Calculated properties

When tetragonal HfVNbN3 (space group I4mm, no. 107) is calculated with PET-MAD-S 1.6 (machine-learned potential), the bulk modulus is 253 GPa.
When BaAlSi (space group P-6m2) (on the lattice of BaAlGe) is calculated with PET-OMAD-S (machine-learned potential), the bulk modulus is 42 GPa.
When B2 RhY (space group Pm-3m) is calculated with LDA, the bulk modulus is 132 GPa.
We ran GGA-PBEsol on AuCu3-type YIn3 and found that its bulk modulus is 63 GPa.
We ran GGA-PBEsol on antifluorite Be2C (ε_[111] = +0.8%, uniaxial) and found that its bulk modulus is 203 GPa.
When tetragonal TiAgGa2 (space group P4/mmm, no. 123) is calculated with GGA-PBEsol, the bulk modulus is 121 GPa.
We ran GGA-PBEsol on cubic Ni2AgGe (space group Fm-3m, no. 225) and found that its bulk modulus is 175 GPa.
We ran GGA-PBEsol on Ca2MgC3N6 (space group C2/m) and found that its bulk modulus is 83 GPa.
When rock-salt YS is calculated with GGA-PBEsol, the bulk modulus is 104 GPa. In experiments on it, the bulk modulus is 96.95 GPa (single crystal, from ultrasonic single-crystal elastic constants).
We ran GGA-PBEsol on orthorhombic NbMo (space group Cmme, no. 67) and found that its bulk modulus is 227 GPa.
We ran PET-OMat-S (machine-learned potential) on AlMoC2 (space group P-6m2) and found that its bulk modulus is 208 GPa.
When Ga3P2Sb (space group P3m1) is calculated with PET-OMAD-S (machine-learned potential), the bulk modulus is 66 GPa.
When trigonal TiSiC2 (space group P3m1, no. 156) is calculated with GGA-PBEsol, the bulk modulus is 180 GPa.
When FeSi-type PdAl is calculated with GGA-PBEsol, the bulk modulus is 167 GPa.
We ran GGA-PBEsol on KO3Cl phase II (space group R3m, no. 160) and found that its bulk modulus is 17 GPa.
We ran GGA-PBEsol on cubic LiI and found that its bulk modulus is 23 GPa. When LiI (Fm-3m) is measured, the bulk modulus is 17.3 GPa (ultrasonic).